First-principles data

crystal	symmetry	case	method	result	experiment
BaTaO3	Pm-3m	-	TM	E_form -3.0 eV per atom	-
Pb2AlTaO6	No. 123	ordered, space group P4/mmm, 67% unlike pairs	HSE06	mean atomic volume 12 A^3/atom	-
chalcopyrite CuGaS2	-	-	TASK	calculated E_gap 1.9 eV	band gap = 2.47 eV (295 K, E0(A) transition)
SrRu2Ga5	No. 71	shear strain of +1.5% between the [010] and [100] directions	HSE06	calculated E_gap 0.0 eV	-
Sb6WO12	No. 148	-	PBEsol	E_form -1.6 eV per atom	-
tetragonal AgGaS2	-	-	LDA	conduction-band effective mass 0.12 m_0	-
TaZrSe2	P63/mmc	-	HSE06	mean atomic volume 22 A^3/atom	-
Ge2SiN4	No. 122	+2% [001] uniaxial strain	G0W0+BSE	reflectance (589 nm) 14.52 %; n(589 nm) 2.231	-